Calculated properties

Calculations on ordered Sn0.5Ge0.25Si0.25O2 [C2] (ε = +3% along [100], all other strain components zero) with mBJ yield a computed minimum vertical band gap of 4.864 eV.
Calculations on ordered ZnS0.2Se0.6Te0.2 [Imm2] with HSEsol yield a computed minimum vertical band gap of 1.847 eV.
With HSE06+D3(BJ), we obtain for cubic CsPbBr3 [Pm-3m] a computed minimum vertical band gap of 2.400 eV.
With PBEsol, we obtain for ordered Si0.25Ge0.75 [P-4m2] (under biaxial strain of +1.2% in the (001) plane) a computed minimum vertical band gap of 0.448 eV.
When TiO2 (anatase, I41/amd) at ambient pressure is measured, the smallest direct gap is 3.5 eV. Calculations on anatase TiO2 [I41/amd] (at 4.5 GPa) with PW91 yield a computed minimum vertical band gap of 2.433 eV.
With HSE06, we obtain for ordered Cd0.25Hg0.25Zn0.5S [P3m1] (-3% (0001) biaxial strain, out-of-plane dimension fixed) a computed minimum vertical band gap of 1.736 eV.
Calculations on ordered SnZr0.5Ti0.5O3 [Pmm2] (uniaxial strain ∥ [001]: +2%) with HSE03 yield a computed minimum vertical band gap of 2.668 eV.
Calculations on Hf2PbSrO6 [P4/mmm] with MS2 yield a computed minimum vertical band gap of 3.417 eV.
With HSE06@PBE, we obtain for Zr2HfBa3O9 [Cmmm] a computed minimum vertical band gap of 5.374 eV.
Measurements on Cd0.25Zn0.75S (alloy, P63mc) find a band gap of 3.2 eV (film, optical absorption). With HSE06@PBE, we obtain for ordered Cd0.25Zn0.75S [P3m1] (ε = +2.4% along [1-100], all other strain components zero) a computed minimum vertical band gap of 2.593 eV.
With mBJ, we obtain for GeSiO4 [P21/c] a computed minimum vertical band gap of 4.706 eV.
Calculations on TaLi2OF5 [P31] with r²SCAN yield a computed minimum vertical band gap of 5.265 eV.
With GW (G0W0@PBEsol), we obtain for alpha-LiAlO2 [R-3m] (+2.4% biaxial strain in the (0001) plane, other dimensions held) a computed minimum vertical band gap of 8.607 eV.
With PBE0@PBE, we obtain for ordered GaSe0.25S0.75 [P3m1] a computed minimum vertical band gap of 2.954 eV.
With HSE06@PBE, we obtain for ordered Hf0.25Zr0.75O2 [Pmm2] a computed minimum vertical band gap of 6.240 eV.
With HSE06, we obtain for Ga2ScBN4 [P3m1] (constrained to the ScAl2BN4 lattice) a computed minimum vertical band gap of 3.821 eV.